Relaxed structures from a DFT study of Rh on B's site in BN (F-43m)

They can include metastable forms and reference structures, such as a clean host or a free molecule. Learned potentials proposed many of the starting structures, and made any amorphous part.

A periodic cell (B63N64Rh, charge -1, net moment 3 μB), relaxed in HSE06:
128
Lattice="-7.2194 0 7.2194 0 7.2194 7.2194 -7.2194 7.2194 0" pbc="T T T"
Rh -7.219 7.219 0.001
N -2.706 2.706 2.705
N -4.513 4.512 2.705
N -6.32 6.32 2.712
N -8.118 8.118 2.712
B -3.61 3.609 3.61
B -5.417 5.417 3.61
B -7.219 7.219 3.608
B -9.021 9.021 3.61
B -5.409 9.029 3.619
N -4.513 2.706 4.511
N -6.316 4.513 4.512
N -2.706 4.512 4.511
N -8.122 6.316 4.514
N -4.513 6.316 4.512
N -9.925 8.122 4.512
N -6.316 8.122 4.514
N -8.122 9.925 4.512
B -5.417 3.609 5.418
B -7.219 5.413 5.414
B -3.609 5.417 5.418
B -9.025 7.219 5.414
B -5.414 7.219 5.414
B -10.829 9.021 5.418
B -7.219 9.024 5.414
B -3.618 9.03 5.41
B -9.021 10.829 5.418
B -5.409 10.82 5.41
N -6.32 2.713 6.319
N -8.122 4.515 6.315
N -4.513 4.512 6.315
N -9.923 6.316 6.315
N -6.317 6.317 6.317
N -2.713 6.32 6.319
N -11.725 8.118 6.319
N -8.121 8.121 6.317
N -4.515 8.122 6.315
N -9.926 9.925 6.315
N -6.316 9.923 6.315
N -8.118 11.724 6.319
B -7.219 3.608 7.22
B -9.025 5.413 7.22
B -5.413 5.413 7.22
B -10.83 7.219 7.22
B -7.219 7.219 7.22
B -3.608 7.218 7.22
B -9.025 9.025 7.22
B -5.414 9.024 7.22
B -10.829 10.828 7.225
B -7.22 10.83 7.22
B -12.602 9.056 7.251
B -9.056 12.601 7.251
N -8.118 2.713 8.117
N -9.925 4.513 8.122
N -6.316 4.514 8.122
N -11.725 6.32 8.117
N -8.121 6.317 8.12
N -4.515 6.315 8.122
N -9.924 8.122 8.122
N -6.318 8.12 8.121
N -2.714 8.118 8.117
N -8.123 9.923 8.122
N -4.513 9.925 8.122
N -11.699 9.959 8.124
N -9.959 11.698 8.124
N -6.32 11.724 8.117
N -13.344 8.314 8.315
N -8.314 13.343 8.314
B -9.021 3.609 9.022
B -10.829 5.417 9.022
B -7.219 5.413 9.026
B -9.025 7.219 9.026
B -5.414 7.218 9.026
B -10.821 9.029 9.031
B -7.22 9.024 9.026
B -3.61 9.021 9.022
B -12.628 10.837 9.031
B -9.03 10.82 9.031
B -5.417 10.828 9.022
B -10.837 12.628 9.031
B -12.601 7.25 9.058
B -14.407 9.057 9.058
B -7.251 12.6 9.058
B -9.057 14.406 9.058
N -8.122 4.513 9.925
N -9.925 6.316 9.925
N -6.316 6.315 9.923
N -8.123 8.122 9.923
N -4.513 8.122 9.925
N -9.927 9.927 9.926
N -6.316 9.925 9.925
N -11.731 11.73 9.926
N -11.698 8.123 9.959
N -13.534 9.959 9.959
N -8.124 11.698 9.959
N -9.96 13.533 9.959
B -9.021 5.417 10.83
B -10.829 7.225 10.83
B -7.219 7.219 10.832
B -9.03 9.03 10.822
B -5.418 9.02 10.83
B -14.433 10.828 10.83
B -10.829 10.829 10.83
B -7.225 10.828 10.83
B -12.628 12.627 10.822
B -9.03 12.628 10.838
B -10.829 14.432 10.83
N -8.118 6.32 11.725
N -9.959 8.124 11.698
N -6.32 8.118 11.725
N -11.731 9.927 11.73
N -8.125 9.959 11.698
N -13.533 11.698 11.698
N -9.927 11.731 11.73
N -11.699 13.533 11.698
B -9.057 7.252 12.602
B -7.253 9.057 12.602
B -9.03 10.837 12.63
B -14.405 12.6 12.602
B -10.82 12.627 12.63
B -12.601 14.405 12.602
N -8.315 8.315 13.344
N -13.343 13.342 13.344
N -9.96 9.96 13.533
N -11.698 11.697 13.533
B -9.058 9.057 14.405
B -10.829 10.828 14.433
B -12.6 12.599 14.406

A periodic cell (B63N64Rh, charge -2, net moment 2 μB), relaxed in HSE06 with forces of up to 0.40 eV/Å left:
128
Lattice="-7.2194 0 7.2194 0 7.2194 7.2194 -7.2194 7.2194 0" pbc="T T T"
N -2.707 2.706 2.708
N -4.513 4.512 2.708
N -6.32 6.32 2.711
N -8.118 8.117 2.711
B -3.61 3.609 3.613
B -5.421 5.42 3.608
B -7.219 7.219 3.602
B -9.018 9.017 3.608
N -4.514 2.705 4.515
N -6.317 4.514 4.513
N -2.705 4.513 4.515
N -8.122 6.316 4.514
N -4.515 6.316 4.513
N -9.924 8.121 4.513
N -6.317 8.121 4.513
N -8.122 9.923 4.513
B -5.422 3.608 5.422
B -7.221 5.413 5.414
B -3.607 5.422 5.422
B -9.025 7.217 5.414
B -5.413 7.221 5.414
B -10.831 9.016 5.422
B -7.217 9.024 5.414
B -9.017 10.83 5.422
N -6.323 2.717 6.321
N -8.123 4.516 6.317
N -4.514 4.514 6.316
N -9.922 6.315 6.317
N -6.318 6.317 6.318
N -2.715 6.323 6.321
N -11.723 8.114 6.321
N -8.121 8.12 6.318
N -4.516 8.123 6.317
N -9.925 9.923 6.316
N -6.316 9.921 6.317
N -8.115 11.721 6.321
B -7.222 3.606 7.224
B -9.026 5.412 7.222
B -5.413 5.413 7.223
B -10.833 7.215 7.224
B -7.219 7.219 7.222
B -3.605 7.222 7.224
B -9.026 9.024 7.223
B -5.412 9.026 7.222
B -10.829 10.829 7.227
B -7.216 10.832 7.224
B -12.616 9.043 7.256
B -9.042 12.614 7.257
N -8.121 2.721 8.121
N -9.924 4.514 8.126
N -6.317 4.516 8.123
N -11.719 6.317 8.122
N -8.121 6.318 8.122
N -4.516 6.317 8.123
N -9.923 8.121 8.123
N -6.318 8.12 8.122
N -2.72 8.12 8.121
N -8.122 9.921 8.123
N -4.514 9.923 8.126
N -11.7 9.958 8.123
N -9.958 11.7 8.124
N -6.317 11.716 8.122
N -13.363 8.299 8.299
N -8.297 13.356 8.302
B -9.019 3.611 9.022
B -10.828 5.42 9.022
B -7.218 5.413 9.03
B -12.622 7.25 9.035
B -9.025 7.22 9.03
B -5.413 7.218 9.03
B -14.409 9.038 9.036
B -10.826 9.028 9.031
B -7.22 9.024 9.03
B -3.61 9.018 9.023
B -12.63 10.832 9.031
B -9.028 10.824 9.031
B -5.42 10.827 9.023
B -10.833 12.629 9.031
B -7.249 12.618 9.036
B -9.037 14.407 9.036
N -8.123 4.515 9.928
N -9.924 6.316 9.928
N -6.316 6.316 9.925
N -8.122 8.122 9.925
N -4.515 8.121 9.928
N -9.928 9.927 9.924
N -6.316 9.922 9.928
N -11.73 11.729 9.924
N -11.702 8.123 9.955
N -13.535 9.956 9.956
N -8.124 11.701 9.956
N -9.956 13.533 9.955
B -9.017 5.422 10.838
B -10.833 7.229 10.828
B -7.219 7.219 10.841
B -12.629 9.028 10.832
B -9.032 9.032 10.823
B -5.422 9.016 10.837
B -14.429 10.825 10.827
B -10.829 10.828 10.83
B -7.229 10.832 10.827
B -12.626 12.625 10.824
B -9.028 12.628 10.833
B -10.825 14.428 10.828
N -8.116 6.322 11.731
N -9.966 8.127 11.692
N -6.322 8.115 11.731
N -11.732 9.925 11.727
N -8.127 9.967 11.691
N -13.531 11.69 11.692
N -9.927 11.731 11.727
N -11.692 13.53 11.692
B -9.055 7.268 12.617
B -10.836 9.035 12.632
B -7.267 9.057 12.617
B -12.622 10.821 12.632
B -9.036 10.836 12.632
B -14.391 12.6 12.617
B -10.822 12.622 12.632
B -12.602 14.39 12.617
N -8.359 8.364 13.341
N -13.298 13.293 13.341
N -9.972 9.972 13.538
N -11.685 11.685 13.538
Rh -7.217 7.221 14.353
B -9.049 9.051 14.416
B -10.829 10.828 14.431
B -12.608 12.606 14.416

A periodic cell (B63N64Rh, charge -4), relaxed in HSE06:
128
Lattice="-7.2194 0 7.2194 0 7.2194 7.2194 -7.2194 7.2194 0" pbc="T T T"
N -2.705 2.705 2.703
N -4.514 4.513 2.703
N -6.319 6.319 2.724
N -8.119 8.119 2.724
B -3.61 3.609 3.609
B -5.425 5.424 3.608
B -7.219 7.219 3.604
B -9.013 9.013 3.608
N -4.513 2.705 4.511
N -6.317 4.513 4.512
N -2.706 4.513 4.511
N -8.123 6.315 4.516
N -4.514 6.317 4.512
N -9.924 8.121 4.512
N -6.315 8.123 4.516
N -8.121 9.924 4.512
B -5.424 3.607 5.426
B -7.223 5.41 5.411
B -3.608 5.424 5.426
B -9.028 7.216 5.411
B -5.41 7.222 5.411
B -10.831 9.013 5.426
B -7.216 9.028 5.411
B -9.014 10.83 5.426
N -6.318 2.728 6.318
N -8.123 4.516 6.315
N -4.513 4.513 6.316
N -9.922 6.315 6.315
N -6.318 6.317 6.317
N -2.728 6.317 6.318
N -11.71 8.12 6.318
N -8.121 8.12 6.317
N -4.517 8.123 6.315
N -9.925 9.925 6.316
N -6.315 9.921 6.314
N -8.121 11.71 6.319
B -7.219 3.602 7.22
B -9.028 5.41 7.217
B -5.41 5.409 7.224
B -10.835 7.22 7.22
B -7.219 7.219 7.22
B -3.603 7.218 7.22
B -12.646 9.012 7.245
B -9.029 9.028 7.223
B -5.411 9.027 7.217
B -10.829 10.829 7.235
B -7.22 10.835 7.22
B -9.012 12.645 7.245
N -8.117 2.725 8.118
N -9.925 4.513 8.12
N -6.315 4.516 8.123
N -11.713 6.321 8.118
N -8.12 6.317 8.12
N -4.517 6.315 8.123
N -9.921 8.123 8.123
N -6.318 8.12 8.12
N -2.725 8.117 8.118
N -8.124 9.921 8.123
N -4.514 9.924 8.12
N -11.695 9.962 8.123
N -9.963 11.695 8.123
N -6.321 11.712 8.118
N -13.323 8.336 8.34
N -8.335 13.321 8.34
B -9.013 3.608 9.014
B -10.83 5.425 9.014
B -7.216 5.41 9.029
B -12.647 7.243 9.013
B -9.028 7.222 9.029
B -5.41 7.215 9.029
B -14.415 9.01 9.012
B -10.832 9.031 9.034
B -7.223 9.028 9.029
B -3.609 9.013 9.014
B -12.627 10.825 9.034
B -9.031 10.832 9.034
B -5.426 10.829 9.014
B -10.826 12.626 9.034
B -7.243 12.647 9.012
B -9.011 14.413 9.014
N -8.122 4.513 9.923
N -9.925 6.316 9.923
N -6.315 6.314 9.921
N -8.123 8.123 9.921
N -4.513 8.121 9.923
N -9.927 9.927 9.927
N -6.317 9.925 9.924
N -11.731 11.73 9.927
N -11.694 8.123 9.963
N -13.534 9.963 9.964
N -8.124 11.694 9.964
N -9.964 13.534 9.963
B -9.013 5.424 10.83
B -10.829 7.236 10.831
B -7.219 7.219 10.835
B -12.626 9.031 10.827
B -9.03 9.031 10.834
B -5.425 9.013 10.83
B -14.42 10.828 10.831
B -10.829 10.828 10.832
B -7.238 10.829 10.831
B -12.627 12.626 10.834
B -9.032 12.625 10.827
B -10.829 14.42 10.831
N -8.12 6.319 11.709
N -9.963 8.122 11.694
N -6.319 8.119 11.709
N -11.73 9.927 11.73
N -8.122 9.963 11.694
N -13.536 11.694 11.694
N -9.928 11.73 11.73
N -11.695 13.535 11.694
B -9.01 7.242 12.65
B -10.825 9.031 12.629
B -12.626 10.833 12.629
B -9.032 10.824 12.629
B -10.833 12.626 12.629
B -7.241 9.008 12.652
B -14.417 12.649 12.651
B -12.649 14.416 12.65
N -8.344 8.344 13.318
N -13.314 13.312 13.318
N -9.965 9.964 13.534
N -11.693 11.692 13.534
Rh -7.218 7.218 14.421
B -9.006 9.006 14.418
B -10.829 10.829 14.418
B -12.652 12.652 14.419

A periodic cell (B63N64Rh, charge -3, net moment 1 μB), relaxed in HSE06 with forces of up to 0.12 eV/Å left:
128
Lattice="-7.2194 0 7.2194 0 7.2194 7.2194 -7.2194 7.2194 0" pbc="T T T"
N -2.706 2.705 2.706
N -4.513 4.513 2.706
N -6.318 6.319 2.723
N -8.119 8.119 2.722
B -3.609 3.61 3.611
B -5.421 5.424 3.611
B -7.218 7.22 3.607
B -9.015 9.016 3.61
N -4.513 2.705 4.514
N -6.316 4.513 4.514
N -2.706 4.513 4.513
N -8.123 6.314 4.515
N -4.512 6.316 4.514
N -9.926 8.121 4.514
N -6.314 8.124 4.516
N -8.122 9.924 4.514
B -5.421 3.605 5.425
B -7.221 5.411 5.414
B -3.607 5.423 5.425
B -9.027 7.216 5.414
B -5.41 7.222 5.413
B -10.834 9.016 5.425
B -7.216 9.028 5.413
B -9.015 10.83 5.424
N -6.32 2.718 6.321
N -8.124 4.515 6.315
N -4.512 4.512 6.317
N -9.923 6.314 6.315
N -6.317 6.317 6.318
N -2.719 6.318 6.32
N -11.723 8.117 6.321
N -8.121 8.121 6.318
N -4.514 8.123 6.315
N -9.926 9.924 6.317
N -6.314 9.923 6.315
N -8.12 11.716 6.32
B -7.221 3.604 7.224
B -9.027 5.411 7.22
B -5.41 5.411 7.225
B -10.835 7.216 7.225
B -7.219 7.219 7.222
B -3.603 7.219 7.221
B -9.027 9.027 7.225
B -5.41 9.027 7.218
B -10.826 10.831 7.234
B -7.218 10.834 7.221
B -9.022 12.633 7.25
B -12.62 9.04 7.265
N -8.118 2.725 8.12
N -9.925 4.513 8.123
N -6.314 4.515 8.124
N -11.714 6.32 8.12
N -8.12 6.317 8.121
N -4.514 6.314 8.124
N -9.923 8.124 8.124
N -6.317 8.12 8.122
N -2.719 8.118 8.118
N -8.123 9.923 8.125
N -4.513 9.924 8.122
N -11.695 9.962 8.125
N -9.956 11.701 8.123
N -6.319 11.716 8.119
N -13.33 8.335 8.345
N -8.308 13.343 8.322
B -9.015 3.609 9.017
B -10.829 5.423 9.017
B -7.218 5.41 9.03
B -12.638 7.246 9.022
B -9.028 7.22 9.03
B -5.41 7.216 9.03
B -14.412 9.025 9.025
B -10.829 9.029 9.038
B -7.222 9.027 9.03
B -3.607 9.016 9.017
B -12.628 10.828 9.038
B -9.029 10.829 9.034
B -5.421 10.829 9.017
B -10.828 12.627 9.033
B -7.242 12.634 9.027
B -9.022 14.412 9.029
N -8.122 4.513 9.925
N -9.925 6.316 9.925
N -6.314 6.314 9.924
N -8.124 8.124 9.924
N -4.513 8.121 9.926
N -9.925 9.928 9.927
N -6.316 9.924 9.926
N -11.729 11.731 9.927
N -11.693 8.121 9.964
N -13.537 9.965 9.965
N -8.12 11.7 9.959
N -9.957 13.536 9.957
B -9.015 5.423 10.83
B -10.829 7.233 10.831
B -7.221 7.216 10.837
B -12.625 9.033 10.83
B -9.034 9.029 10.832
B -5.422 9.016 10.835
B -14.424 10.828 10.832
B -10.828 10.828 10.833
B -7.232 10.832 10.829
B -12.628 12.622 10.832
B -9.029 12.626 10.83
B -10.825 14.425 10.829
N -8.12 6.318 11.711
N -9.964 8.12 11.694
N -6.319 8.118 11.72
N -11.73 9.927 11.732
N -8.122 9.966 11.692
N -13.537 11.692 11.692
N -9.926 11.731 11.73
N -11.692 13.534 11.694
B -9.016 7.248 12.636
B -10.825 9.032 12.629
B -7.262 9.043 12.619
B -12.625 10.831 12.629
B -9.035 10.828 12.631
B -14.412 12.636 12.634
B -10.829 12.622 12.632
B -12.617 14.394 12.618
N -8.342 8.349 13.316
N -13.316 13.308 13.314
N -9.965 9.966 13.538
N -11.692 11.693 13.538
Rh -7.209 7.224 14.412
B -9.014 9.022 14.413
B -10.829 10.829 14.423
B -12.641 12.644 14.416

A periodic cell (B63N64Rh), relaxed in HSE06 with forces of up to 0.13 eV/Å left:
128
Lattice="-7.2194 0 7.2194 0 7.2194 7.2194 -7.2194 7.2194 0" pbc="T T T"
B -1.891 1.892 0.001
B -3.61 3.61 0.007
B -5.329 5.326 0.001
B -3.62 1.806 1.821
B -5.412 3.597 1.821
B -1.807 3.621 1.82
B -3.598 5.412 1.821
N -2.71 2.71 2.718
N -4.509 4.509 2.718
N -6.317 6.316 2.701
N -8.121 8.121 2.701
B -5.418 1.8 3.637
B -7.224 3.622 3.602
B -3.609 3.61 3.622
B -9.022 5.416 3.606
B -5.415 5.415 3.612
B -1.801 5.418 3.636
B -10.816 7.214 3.603
B -7.219 7.219 3.604
B -3.622 7.224 3.603
B -9.023 9.022 3.612
B -5.417 9.021 3.605
B -7.215 10.816 3.603
N -4.514 2.704 4.525
N -6.319 4.516 4.512
N -2.704 4.514 4.526
N -8.121 6.317 4.508
N -4.516 6.319 4.512
N -9.922 8.119 4.512
N -6.318 8.12 4.508
N -8.119 9.921 4.512
B -9.043 3.632 5.412
B -5.419 3.615 5.42
B -10.806 5.395 5.413
B -7.221 5.418 5.416
B -3.615 5.419 5.42
B -9.021 7.217 5.416
B -5.418 7.221 5.416
B -10.824 9.018 5.42
B -7.217 9.02 5.416
B -3.633 9.043 5.413
B -9.019 10.822 5.42
B -5.396 10.805 5.412
B -7.153 12.55 5.396
N -6.332 2.72 6.323
N -8.126 4.52 6.317
N -4.516 4.516 6.319
N -9.919 6.312 6.317
N -6.319 6.319 6.319
N -2.718 6.332 6.323
N -11.72 8.106 6.323
N -8.119 8.119 6.319
N -4.519 8.126 6.318
N -9.923 9.922 6.318
N -6.312 9.918 6.317
N -8.107 11.718 6.323
B -7.23 3.621 7.23
B -3.61 3.609 7.217
B -9.024 5.415 7.229
B -5.418 5.418 7.224
B -10.818 7.208 7.23
B -7.219 7.219 7.226
B -3.62 7.23 7.23
B -12.612 9.047 7.231
B -9.02 9.019 7.224
B -5.415 9.023 7.229
B -7.209 10.816 7.23
B -9.047 12.609 7.231
N -8.134 2.73 8.128
N -9.923 4.516 8.135
N -6.32 4.519 8.126
N -11.71 6.304 8.128
N -8.12 6.318 8.129
N -4.518 6.32 8.126
N -9.92 8.118 8.126
N -6.318 8.119 8.129
N -2.728 8.134 8.128
N -11.717 9.941 8.118
N -8.118 9.919 8.127
N -4.516 9.922 8.135
N -9.941 11.715 8.118
N -6.304 11.707 8.129
N -13.443 8.219 8.215
N -8.217 13.437 8.216
B -7.219 1.824 9.034
B -5.415 3.614 9.022
B -7.221 5.419 9.036
B -3.614 5.415 9.022
B -12.616 7.219 9.033
B -9.02 7.217 9.036
B -5.418 7.22 9.036
B -1.823 7.218 9.033
B -10.825 9.023 9.022
B -7.217 9.019 9.036
B -9.023 10.824 9.023
B -7.22 12.613 9.034
N -8.121 4.52 9.943
N -9.918 6.318 9.943
N -6.318 6.318 9.938
N -11.724 8.12 9.928
N -8.121 8.12 9.938
N -4.52 8.12 9.942
N -13.538 9.934 9.929
N -9.93 9.929 9.916
N -6.317 9.917 9.943
N -11.728 11.728 9.916
N -8.12 11.723 9.928
N -9.934 13.537 9.928
B -9.036 9.036 10.815
B -10.829 10.829 10.821
B -12.622 12.621 10.815
B -7.219 7.219 10.854
N -9.971 8.138 11.694
N -11.735 9.922 11.717
N -8.137 9.972 11.693
N -13.52 11.685 11.693
N -9.922 11.735 11.717
N -11.687 13.519 11.694
N -8.104 6.334 11.777
N -6.335 8.104 11.776
B -9.104 7.286 12.616
B -7.285 9.107 12.615
B -12.553 14.371 12.616
N -8.399 8.404 13.402
N -13.258 13.252 13.402
N -9.987 9.987 13.537
N -11.672 11.671 13.537
Rh -7.219 7.219 14.176

A periodic cell (B63N64Rh, charge +2), relaxed in DD-RSH-CAM with forces of up to 0.19 eV/Å left:
128
Lattice="-7.2194 0 7.2194 0 7.2194 7.2194 -7.2194 7.2194 0" pbc="T T T"
B -1.865 1.862 0.002
B -3.612 3.61 0.004
B -5.359 5.357 0.002
Rh -7.222 7.219 0.027
B -3.621 1.812 1.812
B -5.41 3.601 1.812
B -1.815 3.618 1.812
B -3.603 5.407 1.812
B -1.87 0.007 1.863
B -0.008 1.867 1.864
B -7.216 5.352 1.864
B -5.355 7.212 1.863
N -2.711 2.708 2.706
N -4.514 4.511 2.706
N -6.322 6.319 2.706
N -8.122 8.12 2.706
B -3.614 0.007 3.612
B -5.41 1.812 3.601
B -1.816 1.813 3.619
B -7.215 3.608 3.612
B -3.612 3.61 3.61
B -0.009 3.611 3.612
B -9.03 5.411 3.628
B -5.409 5.406 3.618
B -1.814 5.407 3.601
B -7.222 7.219 3.623
B -3.611 7.212 3.612
B -5.414 9.027 3.628
N -4.514 2.708 4.509
N -6.318 4.512 4.511
N -2.711 4.511 4.509
N -8.124 6.317 4.512
N -4.515 6.315 4.51
N -9.929 8.123 4.51
N -6.319 8.122 4.511
N -8.125 9.927 4.51
B -5.364 0.009 5.358
B -3.603 1.812 5.406
B -7.214 1.858 5.357
B -9.029 3.624 5.414
B -5.41 3.618 5.406
B -1.815 3.601 5.406
B -10.817 5.412 5.414
B -7.219 5.417 5.418
B -3.621 5.406 5.406
B -0.01 5.361 5.357
B -9.024 7.222 5.418
B -5.42 7.217 5.418
B -1.861 7.21 5.358
B -7.224 9.021 5.418
B -3.626 9.027 5.414
B -5.414 10.815 5.414
N -6.32 2.709 6.315
N -8.124 4.513 6.315
N -4.515 4.512 6.313
N -9.928 6.317 6.315
N -6.319 6.317 6.315
N -2.713 6.317 6.315
N -11.731 8.121 6.315
N -8.124 8.122 6.315
N -4.516 8.121 6.315
N -9.929 9.926 6.313
N -6.32 9.925 6.315
N -8.124 11.729 6.315
B -5.359 1.863 7.206
B -7.221 3.623 7.219
B -3.612 3.609 7.209
B -9.024 5.417 7.222
B -5.42 5.417 7.217
B -1.866 5.356 7.206
B -10.818 7.22 7.219
B -7.222 7.219 7.22
B -3.626 7.218 7.219
B -9.024 9.021 7.217
B -5.42 9.021 7.222
B -7.223 10.815 7.219
N -8.122 2.709 8.118
N -9.929 4.512 8.121
N -6.319 4.513 8.12
N -11.731 6.318 8.118
N -8.124 6.317 8.12
N -4.516 6.316 8.12
N -9.928 8.122 8.12
N -6.319 8.121 8.12
N -2.713 8.12 8.118
N -11.712 9.948 8.129
N -8.125 9.925 8.12
N -4.515 9.926 8.121
N -9.951 11.709 8.128
N -6.322 11.729 8.118
N -13.385 8.275 8.268
N -8.279 13.383 8.268
B -5.415 3.627 9.029
B -7.224 5.417 9.022
B -3.63 5.412 9.029
B -9.024 7.217 9.022
B -5.42 7.221 9.022
B -10.814 9.026 9.029
B -7.22 9.021 9.021
B -9.029 10.811 9.029
N -8.125 4.512 9.925
N -9.929 6.315 9.925
N -6.319 6.317 9.924
N -11.711 8.127 9.948
N -8.124 8.122 9.924
N -4.515 8.123 9.925
N -13.534 9.949 9.948
N -9.928 9.926 9.927
N -6.318 9.926 9.924
N -11.734 11.732 9.927
N -8.129 11.709 9.948
N -9.952 13.531 9.948
B -5.415 5.412 10.815
B -7.222 7.219 10.815
B -9.028 9.026 10.815
B -10.832 10.829 10.831
N -8.124 6.317 11.725
N -9.947 8.126 11.712
N -6.32 8.121 11.726
N -11.734 9.927 11.732
N -8.129 9.944 11.712
N -13.534 11.714 11.712
N -9.929 11.731 11.732
N -11.716 13.531 11.712
N -8.261 8.257 13.393
N -13.402 13.401 13.393
N -9.948 9.945 13.533
N -11.715 11.713 13.533

A periodic cell (B63N64Rh, charge +1, net moment 1 μB), relaxed in DD-RSH-CAM:
128
Lattice="-7.2194 0 7.2194 0 7.2194 7.2194 -7.2194 7.2194 0" pbc="T T T"
B -3.61 3.609 0.002
B -3.619 1.809 1.815
B -5.41 3.6 1.815
B -1.81 3.619 1.815
B -3.6 5.409 1.815
B -5.372 7.217 1.844
N -2.709 2.708 2.711
N -4.51 4.51 2.711
N -6.318 6.317 2.705
N -8.121 8.12 2.705
B -5.413 1.806 3.616
B -1.808 1.808 3.616
B -7.219 3.614 3.607
B -3.61 3.609 3.615
B -9.025 5.413 3.618
B -5.411 5.41 3.616
B -1.806 5.412 3.616
B -10.825 7.219 3.607
B -7.219 7.219 3.615
B -3.614 7.218 3.608
B -5.413 9.025 3.618
B -7.219 10.824 3.607
N -4.513 2.706 4.516
N -6.317 4.513 4.511
N -2.706 4.512 4.516
N -8.121 6.317 4.511
N -4.513 6.317 4.511
N -9.925 8.121 4.511
N -6.317 8.121 4.511
N -8.121 9.925 4.511
B -9.034 3.627 5.412
B -5.413 3.616 5.413
B -10.811 5.404 5.412
B -7.219 5.417 5.417
B -3.616 5.412 5.413
B -9.022 7.219 5.417
B -5.417 7.218 5.417
B -10.822 9.026 5.413
B -7.22 9.021 5.417
B -3.627 9.033 5.412
B -9.026 10.822 5.413
B -5.405 10.81 5.412
N -6.324 2.712 6.319
N -8.124 4.515 6.316
N -4.513 4.513 6.316
N -9.923 6.314 6.316
N -6.318 6.317 6.317
N -2.712 6.324 6.319
N -11.727 8.114 6.319
N -8.121 8.12 6.317
N -4.516 8.123 6.316
N -9.925 9.924 6.316
N -6.315 9.922 6.316
N -8.114 11.726 6.319
B -7.224 3.621 7.224
B -3.61 3.609 7.215
B -9.023 5.416 7.225
B -5.417 5.417 7.221
B -10.818 7.214 7.224
B -7.219 7.219 7.222
B -3.621 7.224 7.224
B -9.021 9.02 7.22
B -5.416 9.022 7.225
B -12.59 9.068 7.222
B -7.215 10.816 7.224
B -9.068 12.589 7.222
N -8.127 2.718 8.122
N -9.925 4.513 8.126
N -6.318 4.515 8.123
N -11.721 6.311 8.122
N -8.121 6.317 8.124
N -4.515 6.317 8.123
N -9.924 8.12 8.123
N -6.318 8.12 8.124
N -2.717 8.127 8.122
N -11.712 9.945 8.124
N -8.121 9.923 8.123
N -4.513 9.925 8.126
N -9.945 11.712 8.124
N -6.311 11.72 8.122
N -13.408 8.251 8.251
N -8.251 13.406 8.251
B -5.413 3.621 9.027
B -7.221 5.417 9.028
B -3.621 5.413 9.027
B -9.021 7.217 9.028
B -5.418 7.221 9.028
B -10.817 9.025 9.027
B -7.217 9.02 9.028
B -9.025 10.817 9.027
B -7.22 1.848 9.064
B -1.848 7.221 9.064
B -7.218 12.589 9.064
N -8.122 4.515 9.932
N -9.923 6.316 9.932
N -6.317 6.316 9.93
N -11.715 8.123 9.94
N -8.122 8.121 9.93
N -4.515 8.122 9.932
N -13.535 9.943 9.94
N -9.928 9.927 9.922
N -6.317 9.923 9.932
N -11.73 11.73 9.922
N -8.123 11.714 9.94
N -9.943 13.534 9.94
B -5.408 5.407 10.815
B -7.219 7.219 10.832
B -9.031 9.03 10.815
B -10.829 10.828 10.827
N -8.113 6.324 11.747
N -9.958 8.13 11.702
N -6.325 8.113 11.747
N -11.733 9.924 11.725
N -8.13 9.957 11.702
N -13.528 11.699 11.702
N -9.925 11.732 11.725
N -11.7 13.527 11.702
B -9.087 7.246 12.593
B -7.247 9.088 12.592
B -14.411 12.569 12.592
B -12.571 14.411 12.593
N -8.327 8.329 13.395
N -13.33 13.328 13.395
N -9.964 9.963 13.535
N -11.694 11.693 13.535
Rh -7.219 7.219 14.352
B -9.093 9.093 14.435
B -12.565 12.563 14.435
